Benchmark for ilmenite NaBiO3 (R-3)

### Band gap
| source | value | notes |
|---|---|---|
| DFT-r2SCAN | 1.72 eV | calculated |
| HSE06+D3 | 2.92 eV | calculated |
| mBJ | 2.58 eV | calculated |
| G0W0@r2SCAN, on the r2SCAN structure | 3.02 eV | calculated |
| DFT-PBEsol | 1.23 eV | calculated |
| r2SCAN+D3 | 1.76 eV | calculated |
| G0W0@HSE06, on the r2SCAN structure | 3.49 eV | calculated |
| optB88-vdW | 0.79 eV | calculated |
| r2SCAN0 | 3.89 eV | calculated |
| DFT-PBE | 1.11 eV | calculated |
| DFT-HSE06 | 2.67 eV | calculated |
| DFT (LDA) | 1.20 eV | calculated |
| G0W0 with spin-orbit coupling | 3.04 eV | calculated |
| G0W0@r2SCAN | 3.03 eV | calculated |
| measured | 2.6 eV | - |
| measured | 2.53 eV | - |
| measured | 2.62 eV | - |

### Lattice constant c
| source | value | notes |
|---|---|---|
| DFT-r2SCAN | 15.89 Å | calculated |
| PBE0 | 16.09 Å | calculated |
| r2SCAN+D4 | 15.76 Å | calculated |
| DFT-PBEsol | 16.01 Å | calculated |
| DFT-HSE06 | 16.1 Å | calculated |
| optB86b-vdW | 15.92 Å | calculated |
| MS2 | 15.92 Å | calculated |
| revPBE+D3 | 15.86 Å | calculated |
| vdW-DF3-opt2 | 15.86 Å | calculated |
| rVV10 | 15.83 Å | calculated |
| vdW-DF2 | 16.07 Å | calculated |
| RPBE | 16.75 Å | calculated |
| DFT (LDA) | 15.52 Å | calculated |
| DFT-PBE | 16.28 Å | calculated |
| measured | 15.989 Å | neutron powder diffraction |
| measured | 16.02 Å | diffraction |

### Lattice constant a
| source | value | notes |
|---|---|---|
| revTPSS | 5.625 Å | calculated |
| BLYP | 5.741 Å | calculated |
| revPBE | 5.712 Å | calculated |
| vdW-DF3-opt2 | 5.633 Å | calculated |
| DFT-HSE06 | 5.561 Å | calculated |
| MS2 | 5.586 Å | calculated |
| revPBE+D3 | 5.631 Å | calculated |
| DFT-r2SCAN | 5.587 Å | calculated |
| DFT-PBE | 5.673 Å | calculated |
| r2SCAN+D4 | 5.575 Å | calculated |
| PBE0 | 5.56 Å | calculated |
| DFT (LDA) | 5.541 Å | calculated |
| r2SCANh | 5.558 Å | calculated |
| DFT-PBEsol | 5.606 Å | calculated |
| measured | 5.56 Å | diffraction |